DFT results

| formula | symmetry | observed | theory | volume per atom [Å3/atom] |
|---|---|---|---|---|
| PbTe (lead telluride) | #225 | volume 33.60 Å³/atom (diffraction) | r2SCAN+rVV10 | 34.2 |
| Al₂GaNb₃N₈ (aluminum gallium niobium nitride) | #6 | - | rev-vdW-DF2 | 13.8 |
| M-yttrium tantalate | #15 | YTaO4 (P2/c): volume 12.21 Å³/atom (diffraction) | r2SCAN+D3(BJ)-ATM | 12.2 |
| Rh₂CdSn intermetallic | #225 | - | PET-OMat-S (machine-learned potential) | 16.9 |